Simulation summary

NaFe2AgF7 in Imma
functional: PBE+U
unit cell dimension a: 7.320 Å
b lattice parameter: 10.79 Å
unit-cell edge length c: 7.762 Å

ordered Hf0.5Ti0.5S2 in P-3m1, +2.4% strain applied along the [0001] axis
functional: PBE+D3(BJ)
unit cell dimension a: 3.490 Å
unit-cell edge length c: 11.54 Å
density: 4.837 g cm⁻³
average nearest-neighbor distance: 2.479 Å
shortest bond length from Ti to its first coordination sphere: 2.441 Å
distance from Ti to its farthest first-shell neighbor: 2.441 Å

IrCo3GeSi3 in R3, pressure: 2.5 GPa
functional: PBEsol
unit cell dimension a: 6.355 Å
unit-cell edge length c: 7.893 Å
density: 9.491 g cm⁻³
average nearest-neighbor distance: 2.340 Å
shortest bond length from Co to its first coordination sphere: 2.328 Å
distance from Co to its farthest first-shell neighbor: 2.809 Å

WO3 (tungsten(VI) oxide) in P1
functional: PBE
unit cell dimension a: 7.394 Å
b lattice parameter: 7.711 Å
unit-cell edge length c: 8.167 Å
density: 5.890 g cm⁻³
average nearest-neighbor distance: 1.827 Å
shortest bond length from W to its first coordination sphere: 1.716 Å
measured: WO3 (P21/c): density 7.16 g/cm³

CuSe2 in Pa-3
functional: PBEsol
unit cell dimension a: 6.049 Å
density: 6.646 g cm⁻³
average nearest-neighbor distance: 2.418 Å
measured: a = 6.123 Å

brownmillerite Sr2In2O5 in Ima2, -1% strain applied along the [001] axis
functional: PBE
unit cell dimension a: 16.02 Å
b lattice parameter: 6.147 Å
unit-cell edge length c: 5.851 Å
density: 5.591 g cm⁻³
average nearest-neighbor distance: 2.182 Å
shortest bond length from O to its first coordination sphere: 2.046 Å
measured: Sr2In2O5 (Ima2): a = 15.84, b = 6.049, c = 5.81 Å (diffraction, on the paper's own axes)

Fe5NiO8 in R-3m, (0001) plane strained biaxially by -0.5%
functional: PBE
remark: not the ground state
unit cell dimension a: 5.930 Å
unit-cell edge length c: 14.72 Å
density: 5.175 g cm⁻³
average nearest-neighbor distance: 1.957 Å
shortest bond length from Fe to its first coordination sphere: 1.916 Å
distance from Fe to its farthest first-shell neighbor: 2.064 Å

ordered Cd0.5Zn0.5O in P-4m2, pressure: 4 GPa
functional: PBEsol
unit cell dimension a: 3.317 Å
unit-cell edge length c: 4.879 Å
density: 6.489 g cm⁻³
average nearest-neighbor distance: 2.013 Å
avg. NN distance at the Cd site (4 neighbors): 2.165 Å

Si2GeSn in P3m1, +2.25% uniaxial strain along [11-20]
functional: PBE
unit cell dimension a: 4.122 Å
unit-cell edge length c: 6.782 Å
density: 4.062 g cm⁻³
average nearest-neighbor distance: 2.490 Å
shortest bond length from Sn to its first coordination sphere: 2.569 Å
distance from Sn to its farthest first-shell neighbor: 2.631 Å

PdNi in P-3m1, -3% biaxial strain in the (0001) plane
functional: PBEsol
unit cell dimension a: 2.566 Å
unit-cell edge length c: 8.649 Å
density: 11.12 g cm⁻³
average nearest-neighbor distance: 2.493 Å
shortest bond length from Ni to its first coordination sphere: 2.419 Å
distance from Ni to its farthest first-shell neighbor: 2.621 Å

Zn5Ga in P-6m2, -1.5% strain applied along the [1-100] axis
functional: PBEsol
unit cell dimension a: 2.646 Å
unit-cell edge length c: 14.52 Å
density: 7.440 g cm⁻³
average nearest-neighbor distance: 2.646 Å
shortest bond length from Zn to its first coordination sphere: 2.646 Å
distance from Zn to its farthest first-shell neighbor: 3.069 Å

CoWP in Pnma, pressure: 12 GPa
functional: PBE
unit cell dimension a: 5.720 Å
b lattice parameter: 3.699 Å
unit-cell edge length c: 6.675 Å
density: 12.88 g cm⁻³
average nearest-neighbor distance: 2.236 Å
shortest bond length from W to its first coordination sphere: 2.366 Å

Al2SeS in P3m1, +0.8% biaxial strain in the (0001) plane
functional: PBE+D3(BJ)
unit cell dimension a: 3.666 Å
unit-cell edge length c: 15.91 Å
density: 2.960 g cm⁻³
average nearest-neighbor distance: 2.390 Å
shortest bond length from Se to its first coordination sphere: 2.435 Å
distance from Se to its farthest first-shell neighbor: 2.435 Å

ordered Ba0.5Sr0.5HfO3 in Pmm2, pressure: 3 GPa
functional: r²SCAN
unit cell dimension a: 4.112 Å
b lattice parameter: 8.223 Å
unit-cell edge length c: 4.112 Å
density: 8.096 g cm⁻³
average nearest-neighbor distance: 2.217 Å
avg. NN distance at the Hf site (6 neighbors): 2.056 Å

AgCu7O4 in C2/m, +1.5% biaxial strain in the (001) plane
functional: PBEsol
unit cell dimension a: 6.447 Å
b lattice parameter: 5.841 Å
unit-cell edge length c: 8.511 Å
density: 6.466 g cm⁻³
average nearest-neighbor distance: 1.855 Å
shortest bond length from O to its first coordination sphere: 1.816 Å

alpha-titanium aluminum carbide 312, (0001) plane strained biaxially by +1%
functional: PBEsol
unit cell dimension a: 3.082 Å
unit-cell edge length c: 18.42 Å
density: 4.266 g cm⁻³
average nearest-neighbor distance: 2.226 Å
shortest bond length from C to its first coordination sphere: 2.070 Å
distance from C to its farthest first-shell neighbor: 2.190 Å
measured: unstrained Ti3AlC2 (312 MAX phase, hexagonal, P63/mmc): a = 3.075, c = 18.567 Å (300 K, powder XRD); unstrained Ti3AlC2 (P63/mmc): density 4.21 g/cm³